rutile germania (temperature: 300) was studied in Boltzmann equation in the hybrid HSE06, where its HSE06-BTE ⟨κ_l⟩ at room temperature equals 46.48 W m⁻¹ K⁻¹, its smallest principal value of the HSE06 BTE lattice thermal conductivity tensor at room temperature equals 38.30 W m⁻¹ K⁻¹, its highest-to-lowest directional ratio of lattice thermal conductivity κ_l at room temperature obtained by solving the BTE with HSE06 equals 1.64, its average phonon linewidth-to-frequency ratio at room temperature from the Boltzmann transport equation with HSE06 equals 0.90 % and its κ_C/(κ_P + κ_C) at room temperature (phonon BTE, HSE06) equals 1.00 %. Experimentally, GeO2 (P42/mnm) has a thermal conductivity of 52.9 W/(m K) (film, 1100 nm, along c, 300 K, time-domain thermoreflectance).

Within r²SCAN, trigonal Al3 Cu2 (P-3m1) is found to have a lowest principal value of ρ_e-ph at room temperature from r2SCAN with any correction for spin-orbit interaction of 6.16 micro-ohm cm.

The (101) surface of Ti2NbC (C2/m) was studied in r²SCAN, where its surface formation energy equals 1.91 J/m2.

orthorhombic In1 La3 O6 (Cmc21) was studied in r²SCAN, where its r2SCAN electronic dielectric constant equals 4.21.

trigonal Bi4 In2 S9 (P-3c1) was studied in r2SCAN+rVV10, where its modulus of rigidity equals 21 GPa and its tensile modulus equals 57 GPa.

Within r²SCAN, the (103) surface of Hf4RhHg (P4/mmm) is found to have a surface formation energy of 1.74 J/m2.

Within r2SCAN+DMFT at 600 K with a fixed double counting, paramagnetic, from the conductivity under 0.5 eV, tetragonal Bi2 Cr1 Ti4 (I4/mcm) (double counting: fixed, kelvin: 600, wavelength: 365) is found to have a plasma energy ħω_p from σ_1(ω) below 0.5 eV in dynamical mean-field theory of 2.25 eV.

grossite (CA2) was studied in Boltzmann equation in r2SCAN, where its ratio of coherence conductivity κ_c to total lattice thermal conductivity κ_L at room temperature (BTE with the r2SCAN functional) equals 7.00 %, its lattice thermal conductivity anisotropy ratio κ_max/κ_min at room temperature (BTE, r2SCAN) equals 1.53, its lattice thermal conductivity along the least conductive direction at room temperature (BTE, r2SCAN) equals 7.98 W m⁻¹ K⁻¹, its mean fractional phonon linewidth ⟨Γ/ω⟩ at room temperature from r²SCAN equals 1.2 % and its average lattice thermal conductivity at room temperature (r2SCAN) equals 9.66 W m⁻¹ K⁻¹.

Within r²SCAN, the (100) cubic Ca3 Mg1 O1 surface (Pm-3m) is found to have a surface formation energy of 0.60 J/m2.

Within r²SCAN, tetragonal Be1 P2 Sn1 (I-42d) is found to have a lattice thermal conductivity along the a axis at room temperature from the Boltzmann transport equation with r2SCAN of 36.91 W m⁻¹ K⁻¹, a BTE-calculated b-direction phonon thermal conductivity κ_ph at room temperature in r2SCAN of 36.91 W m⁻¹ K⁻¹, a κ_ph ∥ c (300 K, BTE, r2SCAN) of 33.02 W m⁻¹ K⁻¹, a thermal-conductivity-weighted median phonon mean free path at room temperature from r2SCAN BTE calculations of 429.2 nm, an average LTC at room temperature excluding isotope scattering, from r2SCAN Boltzmann transport calculations of 42.15 W m⁻¹ K⁻¹ and a 4-phonon to total scattering rate ratio for heat-carrying modes (phonon BTE, r2SCAN, 300 K) of 7.0 %.

hexagonal magnesium hydroxide chloride (Mg(OH)Cl) (P63mc) was studied in HSE06+D3, where its calculated minimum direct energy gap equals 6.03 eV, its crystal density equals 2.60 g/cc and its E_compound − E_competing phases equals 24 meV atom⁻¹.

Within r2SCAN+rVV10, from the optical spectrum, monoclinic Au4 Ca5 (P21/c) is found to have a free-carrier plasma energy of 2.89 eV.

Within r²SCAN, the (213) surface plane of tetragonal diplatinum silicide (Pt2Si) (I4/mmm) is found to have an E_vac − E_F of 5.17 eV. In experiments on Pt2Si (I4/mmm), the work function is 5.6 eV.

Within r²SCAN, tetragonal Cd1 Ge1 Te4 Tl2 (I-42m) is found to have a calculated band gap E_g of 0.71 eV.

monoclinic calcium diantimonide (CaSb2) (C2/m) was studied in r2SCAN+rVV10, where its width of the photon-energy interval showing hyperbolic behaviour equals 0.74 eV, its C* equals 2, its CIELAB L* equals 76.4, its a* (CIE 1976 L*a*b*) equals 2, its CIELAB b* equals 0.0 and its lowest plasma energy ħω_p over all polarisations equals 1.83 eV.

tetragonal H4 Sr1 Zn1 (I41/a) was studied in r²SCAN, where its crystal density equals 3.50 g/cc, its E_compound − E_competing phases equals 41 meV atom⁻¹ and its cohesive energy equals 2.48 eV per atom.

orthorhombic Ge1 O7 Y3 (C2221) was studied in r²SCAN (remark: the magnetic order is undecided), where its magnetic moment per atom equals 0.09 μ_B/atom.

Within r2SCAN+rVV10, monoclinic As2 Mg1 (C2/m) is found to have an ω_p,mid/ω_p,max (principal values) of 0.41, an integrated solar absorptance A_sol of an optically flat surface of 40 %, a T_vis (daylight, 200 nm thick film) of 0.00 %, a −Re(ε)/Im(ε) at a wavelength of 555 nm of 0.00, a reflectance R at λ = 555 nm of 60 % and an absolute reflectance anisotropy between polarizations at 555 nm of 51 points.

Within r2SCAN's bands fitted to HSE06's (with spin-orbit coupling), rhombohedral Cd4 Hg1 S5 (R3m) is found to have a signed HSE06+SOC energy gap of the underlying bands (negative = overlap) of 1.51 eV.

Within r²SCAN, CaCu3Mn2Ru2O12 (C2/m) (remark: the magnetic order is undecided) is found to have a magnetic moment per atom of 0.15 μ_B/atom.

Ta2Te9 (P-1) was studied in r2SCAN+rVV10, where its bulk modulus B equals 19 GPa.

Within r²SCAN, the (01-12) surface of α-Ga2O3 (R-3c) is found to have a surface formation energy of 1.54 J/m2.

monoclinic N2 Na1 Ta1 (Cm) was studied in HSE, where its calculated band gap E_g equals 2.40 eV.

MnFe5Al6 (Cmmm) was studied in r²SCAN, where its magnetic moment per atom equals 0.04 μ_B/atom.

Within r²SCAN, tetragonal As3 Ge1 Zr2 (P-4m2) is found to have an enthalpy of formation of -0.89 eV per atom.

Within r²SCAN, B2 ZrPt is found to have a crystal density of 12.74 g/cc, an E_compound − E_competing phases of 231 meV atom⁻¹, a cohesive energy of 6.66 eV per atom and a DOS at E_F of 0.94 per eV per atom.

monoclinic Cu5 O10 V2 (P21/c) was studied in r2SCAN+U with independent particles and r2SCAN+U's gap, at long wavelengths, where its zero-frequency birefringence at the independent-particle level equals 0.153 and its long-wavelength refractive index (IPA) equals 2.66.

orthorhombic Bi1 Ca2 Pd2 (Fdd2) was studied in r²SCAN, where its ω_p,mid/ω_p,max (principal values) equals 0.98, its integrated solar absorptance A_sol of an optically flat surface equals 47 %, its T_vis (daylight, 10 nm thick film) equals 34 %, its −Re(ε)/Im(ε) at a wavelength of 633 nm equals 0.09, its reflectance R at λ = 633 nm equals 51 % and its absolute reflectance anisotropy between polarizations at 633 nm equals 7 points.

The (411) surface of In3GaBi4 (P-43m) was studied in r2SCAN+rVV10 (remark: perhaps lowered by a distortion), where its surface formation energy equals 0.50 J/m2.

Within r²SCAN, the (131) orthorhombic B6 Fe5 surface (Cmmm) is found to have a surface formation energy of 1.81 J/m2.

orthorhombic CaHfO3 (Pnma) was studied in HSE, where its magnetic moment per atom equals 0.00 μ_B/atom.

Within r²SCAN, the (001) surface of TiSn3O8 (Immm) is found to have a surface formation energy of 1.02 J/m2.